Computed values

magnesium metasilicate (MgSiO3) (space group R3c), under biaxial strain of +2.4% in the (0001) plane, other dimensions fixed | PBE | total (electronic + ionic) dielectric constant: 17.1; vs experiment: unstrained MgSiO3 (phase not stated): static permittivity = 6 (ceramic, at 1 MHz)
CMgSeSi (space group R3m), same cell size and shape as MgGeCSe | PBEsol | softest optical mode frequency at q = 0 (negative if unstable): 104.5 cm^-1
scandium nitride (ScN) (space group P63/mmc) | SevenNet-l3i5 (machine-learned potential) | bulk modulus B0: 193 GPa; vs experiment: ScN (Fm-3m): bulk modulus = 221 GPa (powder, synchrotron XRD in a diamond anvil cell to 53.9 GPa)
Na3O8V3 (space group P-3m1) | r2SCAN | calculated k-mesh bandgap (can be wider than the actual bandgap, values under 0.1 eV given as 0): 0.73 eV